* GaPO4 (space group I-4), (100) surface, 7.4 Å film: SCAN calculated band gap 3.67 eV [expt.: bulk GaPO4 (P3121): band gap 7.1 eV]
* Si2CGe (space group I-42d): DFT (LDA) calculated band gap 0.48 eV